{"compound": "rocksalt potassium hydride", "method": "HSE06@PBE", "theoretical minimum vertical band gap [eV]": 4.506}
{"compound": "tetragonal W₃MoO₁₂", "space_group": "No. 75", "method": "PBE0@PBE", "theoretical minimum vertical band gap [eV]": 2.691}
{"compound": "cubic Cd₄Te₃Se", "space_group": "No. 215", "system": "biaxial ε_∥ = -0.5%, (111) plane", "method": "DFT (PBE)", "theoretical minimum vertical band gap [eV]": 0.476}
{"compound": "rhombohedral GeSi₄C₅", "space_group": "No. 160", "method": "optB88-vdW", "theoretical minimum vertical band gap [eV]": 3.065}
{"compound": "Mg2SnZn2O5", "space_group": "R3m", "method": "PW91", "remark": "doubtful: the gap is so narrow that the bands may be crossed or inverted", "theoretical minimum vertical band gap [eV]": 0.403}
{"compound": "4H-tin disulfide", "method": "HSE06+D3(BJ)", "theoretical minimum vertical band gap [eV]": 2.232, "expt.": "SnS2 (CdI2 type, P-3m1): smallest direct gap = 2.88 eV (single crystal, forbidden direct transitions, optical absorption)"}
{"compound": "BiScO3", "space_group": "P3m1", "method": "DFT (LDA)", "theoretical minimum vertical band gap [eV]": 1.432}
{"compound": "monoclinic MnBiS₃", "space_group": "No. 12", "method": "rev-vdW-DF2", "theoretical minimum vertical band gap [eV]": 0.651}
{"compound": "trigonal TiZrS₄", "space_group": "No. 156", "system": "[112̄0] axis strained uniaxially by +1.5%", "method": "PBE+D3(BJ)", "theoretical minimum vertical band gap [eV]": 0.335}
{"compound": "monoclinic Mo₄SSe₇", "space_group": "No. 6", "method": "GFN1-xTB (tight binding)", "remark": "doubtful: it relaxed to a cell whose proportions differ from the given one's by over 8%", "theoretical minimum vertical band gap [eV]": 1.085}
{"compound": "ScAlN2", "space_group": "P3m1", "system": "at 4 GPa", "method": "rSCAN", "theoretical minimum vertical band gap [eV]": 3.672}
{"compound": "Ga2AlInO6", "space_group": "R3", "method": "HSE06@PBE", "theoretical minimum vertical band gap [eV]": 4.389}
{"compound": "monoclinic Ba₂LaNbO₆", "space_group": "No. 12", "system": "biaxial ε_∥ = +0.75%, (010) plane", "method": "DFT (r2SCAN)", "theoretical minimum vertical band gap [eV]": 3.672}
{"compound": "Cd3ZnS4", "space_group": "Pm", "method": "GLLB-SC", "theoretical minimum vertical band gap [eV]": 2.512}
{"compound": "h-scandium nitride", "method": "WC", "theoretical minimum vertical band gap [eV]": 1.066, "expt.": "ScN (rock-salt, Fm-3m): smallest direct gap = 2.1 eV"}
{"compound": "monoclinic YGaAl₆N₈", "space_group": "No. 6", "method": "HSE06@PBE", "theoretical minimum vertical band gap [eV]": 4.596}
{"compound": "epsilon-InSe", "space_group": "P-6m2", "system": "-0.8% biaxial strain in the (0001) plane", "method": "GW (G0W0@PBE)", "theoretical minimum vertical band gap [eV]": 1.008, "expt.": "unstrained InSe (P-6m2): band gap = 1.31 eV (4 K, near-band-edge photoluminescence peak)"}
{"compound": "tin monoselenide", "system": "2D slab", "method": "HSE06@PBE", "theoretical minimum vertical band gap [eV]": 1.317}
{"compound": "In5GaAs6", "space_group": "Cm", "method": "hybrid DFT (HSE06)", "theoretical minimum vertical band gap [eV]": 0.406}
{"compound": "tetragonal Hf₂SnSiO₈", "space_group": "No. 119", "method": "DFT (PBEsol)", "theoretical minimum vertical band gap [eV]": 3.469}
{"compound": "monoclinic In₂AlPAs₂", "space_group": "No. 8", "system": "external pressure of 4 GPa", "method": "GW (G0W0@PBEsol)", "theoretical minimum vertical band gap [eV]": 1.416}
{"compound": "orthorhombic Sb₂WO₆", "space_group": "No. 41", "system": "biaxial ε_∥ = +1.5%, (010) plane", "method": "HSE06@PBE", "theoretical minimum vertical band gap [eV]": 2.567, "expt.": "Sb2WO6 (P-1): band gap = 2.38 eV (nanostructure, UV-vis absorption edge of a suspension)"}
{"compound": "tetragonal RbH₈AlN₄", "space_group": "No. 85", "method": "HSE06@PBE", "theoretical minimum vertical band gap [eV]": 4.739}
{"compound": "beta-silicon nitride", "system": "[112̄0] axis strained uniaxially by +3.6%", "method": "hybrid DFT (HSE06)", "theoretical minimum vertical band gap [eV]": 6.009, "expt.": "unstrained Si3N4 (c (cubic), Fd-3m): band gap = 4.8 eV"}
{"compound": "trigonal Sc₂Ge₂Te₅", "space_group": "No. 164", "system": "biaxial ε_∥ = +1.6%, (0001) plane", "method": "hybrid DFT (HSE06)", "theoretical minimum vertical band gap [eV]": 1.047}
{"compound": "orthorhombic YAl₇N₈", "space_group": "No. 65", "method": "RPBE", "theoretical minimum vertical band gap [eV]": 3.221}
{"compound": "lonsdaleite (C)", "space_group": "P63/mmc", "method": "rev-vdW-DF2", "theoretical minimum vertical band gap [eV]": 5.006, "expt.": "C (diamond, Fd-3m): smallest direct gap = 7.3 eV"}
{"compound": "Na2Pb2Cl3I3", "space_group": "P-4m2", "system": "at 1 GPa", "method": "DFT (LDA)", "theoretical minimum vertical band gap [eV]": 1.825}
{"compound": "Bi4S3Te3", "space_group": "R3m", "system": "+1% biaxial strain in the (0001) plane", "method": "PBE0", "theoretical minimum vertical band gap [eV]": 1.103, "expt.": "unstrained Bi2Te1.5S1.5 (alloy, R-3m): band gap = 0.2 eV (ARPES at 10-80 K)"}
{"compound": "monoclinic YScTa₂O₈", "space_group": "No. 3", "system": "under biaxial strain of +1.6% in the (001) plane, other dimensions fixed", "method": "HSEsol", "theoretical minimum vertical band gap [eV]": 5.663}
{"compound": "monoclinic InGaN₂", "space_group": "No. 8", "system": "[100] axis strained uniaxially by +1.5%", "method": "HSE06@PBE", "theoretical minimum vertical band gap [eV]": 1.216, "expt.": "In0.5Ga0.5N (alloy, wurtzite, P63mc): band gap = 1.75 eV (film, 295 K, optical absorption)"}
{"compound": "monoclinic Cu₂InGaO₄", "space_group": "No. 10", "method": "GW (G0W0@PBEsol)", "theoretical minimum vertical band gap [eV]": 1.758}